{"compound": "trigonal tellurium", "space_group": "P3₁21, trigonal", "system": "(0001) slab, film thickness 11.9 Å", "experimental value": "Te (P3121): electron affinity 4.6 eV", "method": "SCAN", "conduction band minimum below the vacuum level [eV]": 5.48}
{"compound": "TiSSe", "space_group": "P6₃mc, hexagonal", "system": "sheet, 2 monolayers", "method": "r2SCAN+rVV10", "remark": "doubtful", "conduction band minimum below the vacuum level [eV]": 5.79}
{"compound": "table salt (NaCl)", "system": "(110) slab, film thickness 11.9 Å", "experimental value": "NaCl (Fm-3m): electron affinity 0.8 eV (published photoelectric threshold minus luminescence-excitation gap)", "method": "r2SCAN+D3(BJ)", "conduction band minimum below the vacuum level [eV]": 1.40}
{"compound": "titanium orthosilicate (TiSiO₄)", "space_group": "Cmmm, orthorhombic", "system": "(100) slab, film thickness 9.4 Å", "method": "DFT-PBE", "conduction band minimum below the vacuum level [eV]": 6.72}
{"compound": "Si₃H", "system": "sheet", "method": "DFT-PBEsol", "conduction band minimum below the vacuum level [eV]": 3.84}
{"compound": "rock-salt MgSe", "space_group": "Fm-3m", "system": "(110) surface, 7.8 Å film", "method": "vdW-DF", "conduction band minimum below the vacuum level [eV]": 3.86}
{"compound": "Tl₂ZnGeSe₄", "space_group": "I4̄2m, tetragonal", "system": "(100) slab, film thickness 7.9 Å", "method": "DFT-PBEsol", "conduction band minimum below the vacuum level [eV]": 4.89}
{"compound": "Si2N2O", "system": "(110) film, about 9 Å thick, with P for the outermost N", "method": "DFT-PBEsol", "conduction band minimum below the vacuum level [eV]": 3.90}
{"compound": "AlBN₂", "space_group": "P3m1, trigonal", "system": "(112̄0) slab, film thickness 8.6 Å", "method": "DFT (LDA)", "conduction band minimum below the vacuum level [eV]": 2.75}
{"compound": "hafnium dioxide (HfO₂)", "system": "(100) film, t ≈ 8 Å, outermost O atoms replaced with Se", "method": "HSE06@PBE", "conduction band minimum below the vacuum level [eV]": 4.39}
{"compound": "HfSSe", "space_group": "P21/m", "system": "sheet, 2 layers", "method": "WC", "conduction band minimum below the vacuum level [eV]": 5.14}
{"compound": "MgZn₄S₅", "space_group": "R3m, rhombohedral", "system": "(112̄0) slab, film thickness 5.7 Å", "method": "PBEsol+D3(BJ)", "conduction band minimum below the vacuum level [eV]": 3.38}
{"compound": "In₂PAs", "space_group": "R3m, rhombohedral", "system": "(112̄0) slab, film thickness 8.6 Å", "method": "DFT-HSE06", "conduction band minimum below the vacuum level [eV]": 3.84}
{"compound": "InGaAsSb", "space_group": "R3m, rhombohedral", "system": "(112̄0) slab, film thickness 8.8 Å", "method": "DFT-HSE06", "conduction band minimum below the vacuum level [eV]": 3.73}
{"compound": "B₃Sb₂As", "space_group": "Imm2, orthorhombic", "system": "(100) slab, film thickness 3.6 Å", "method": "optB86b-vdW", "conduction band minimum below the vacuum level [eV]": 4.24}
{"compound": "SrSbSe3", "space_group": "R-3", "system": "sheet, 1 layer", "method": "HSE06@PBE", "conduction band minimum below the vacuum level [eV]": 4.39}